Simulation summary

With DFT-PBE, we obtain for CuTa3S6 (Cmc21) (no spin) a volume of 19 Å^3/atom.
Calculations on Li2ZnSiS4 (#7) with r2SCAN+rVV10 yield a volume of 19 Å^3/atom.
With DFT-PBE, we obtain for Li4YScSi3 (#6) an enthalpy of formation of -0.4 eV atom⁻¹.
Calculations on Na2Tl10O5I2 (#12) with r2SCAN+rVV10 yield a compression modulus of 22 GPa.
With r2SCAN+D4, we obtain for SbAsO3 (#14) an enthalpy of formation of -1.3 eV atom⁻¹.
With DFT-PBEsol, we obtain for Cu4SnS5 (#82) a density of 4.83 g/cm³ and a total density of states (TDOS) at E_F of 0.49 per eV per atom.
Calculations on tetragonal copper nitroprusside (CuFeON(CN)5) with DFT-r2SCAN yield a current spin polarization along the optimal direction of 0.0 %, a largest altermagnetic band splitting of 0.00 eV and an average altermagnetic spin splitting of 0.000 eV.
With DFT-r2SCAN, we obtain for SmIrIn (P-62m) an enthalpy of formation of -0.8 eV atom⁻¹.
With DFT-r2SCAN, we obtain for Be2CrF6 (P-1) a density of 2.57 g/cm³, a formation energy ΔE_cp relative to the most competing phases of 40 meV per atom and a cohesive energy of 5.03 eV atom⁻¹.
With r2SCAN with spin-orbit coupling, we obtain for Rb2LaSbSe4 (#8) a valence-band-edge valley splitting calculated with r²SCAN of 15 meV.
Calculations on Hf6CoGa2 (#189) with DFT-r2SCAN yield a volume of 19 Å^3/atom.
Calculations on NdCrS3 (#62) with DFT-r2SCAN yield an enthalpy of formation of -1.7 eV atom⁻¹.
With DFT-PBE, we obtain for inverse spinel dicobalt titanate (#74) a density of 5.14 g/cm³, a formation energy ΔE_cp relative to the most competing phases of 136 meV per atom, a cohesive energy of 5.66 eV atom⁻¹ and a total density of states (TDOS) at E_F of 0.55 per eV per atom. Measurements on Co2TiO4 (Fd-3m) find a density of 5.1 g/cm³.
With DFT-r2SCAN, we obtain for SrNiAs (#194) a modulus of rigidity of 39 GPa and a Young's modulus (Y) of 100 GPa.
Calculations on Sr2SnSiO6 (Fm-3m) with r2SCANh yield a calculated direct band gap of 3.72 eV, a bandgap calculated with spin–orbit coupling (SOC) of 3.72 eV, a density of 6.15 g/cm³ and a formation energy ΔE_cp relative to the most competing phases of 131 meV per atom.
With DFT-r2SCAN, we obtain for Th2Ni2In (#127) a compression modulus of 102 GPa.
Calculations on Ba2BC2N2(CN) (#8) with DFT-r2SCAN yield an electronic contribution to the dielectric constant of 5.25, a lowest zone-center optical phonon frequency of -8 cm⁻¹ and a highest Γ-point phonon frequency including LO–TO splitting of 2122 cm⁻¹.
Calculations on Li2MnVO4 (Pc) with r2SCAN+U yield an enthalpy of formation of -2.3 eV atom⁻¹.
Calculations on tetragonal Pr2MoO6 (#142) (temperature: 1600) with PET-OMat, by classical dynamics at 300 K yield a linear expansion coefficient α at 300 K from uMLIP molecular dynamics of 13.6 ppm/K.
With DFT-r2SCAN, we obtain for LuMn2Rh4Sn (P4/mmm) a maximum local magnetic moment of 4.08 μB, a saturation magnetization of 0.88 T, an absolute value of the spin polarization at E_F of 6 % and a min(E_non-FM) − E_FM of 48 meV per magnetic atom.
Calculations on Cu2Sb-type dimanganese antimonide with DFT-PBE yield a volume of 17 Å^3/atom. Experimentally, it has a volume of 18.17 Å³/atom (diffraction).
With DFT-PBE, we obtain for caustic soda (#70) a density of 1.81 g/cm³, a formation energy ΔE_cp relative to the most competing phases of 33 meV per atom and a cohesive energy of 3.45 eV atom⁻¹. In the lab, NaOH (Cmcm) shows a density of 2.03 g/cm³ and a cohesive energy of 3.4539 eV per atom (enthalpy of atomisation at 298 K).
With DFT-r2SCAN, we obtain for barium zinc fluoride (#88) a density of 4.64 g/cm³, a formation energy ΔE_cp relative to the most competing phases of 47 meV per atom and a cohesive energy of 4.53 eV atom⁻¹.
With DFT-r2SCAN, we obtain for NdH2F (Fm-3m) a volume of 10 Å^3/atom.
With DFT-r2SCAN, we obtain for La2Co4Ge3Sb (#38) a volume of 18 Å^3/atom.
With DFT-r2SCAN, we obtain for NbCo3B2 (#191) a net magnetization of 0.0 μB/atom.
With r2SCAN+rVV10, we obtain for Bi6Cd3Te2Cl8 (#12) a density of 6.18 g/cm³ and a formation energy ΔE_cp relative to the most competing phases of 44 meV per atom.
Calculations on dimercury sulfate (#13) with DFT-HSE06 yield a net magnetization of 0.0 μB/atom.
Calculations on CsTc2P2 (#139) with DFT-PBE yield a density of 5.64 g/cm³, a formation energy ΔE_cp relative to the most competing phases of 61 meV per atom, a cohesive energy of 4.71 eV atom⁻¹ and a total density of states (TDOS) at E_F of 0.90 per eV per atom.
With DFT-r2SCAN, we obtain for Ni7Pd (#123) a maximum local magnetic moment of 0.83 μB, a saturation magnetization of 0.72 T, an absolute value of the spin polarization at E_F of 77 % and a min(E_non-FM) − E_FM of 132 meV per magnetic atom.
Calculations on Ti6Al2H (#164) with DFT-r2SCAN yield a net magnetization of 0.0 μB/atom.
With PBE linear response, Monte Carlo, we obtain for CaCu5-type ThCo5 (transition: Curie) a T_C from linear-response J_ij of 898 K. In the lab, ThCo5 (P6/mmm) shows a Curie temperature of 415 K.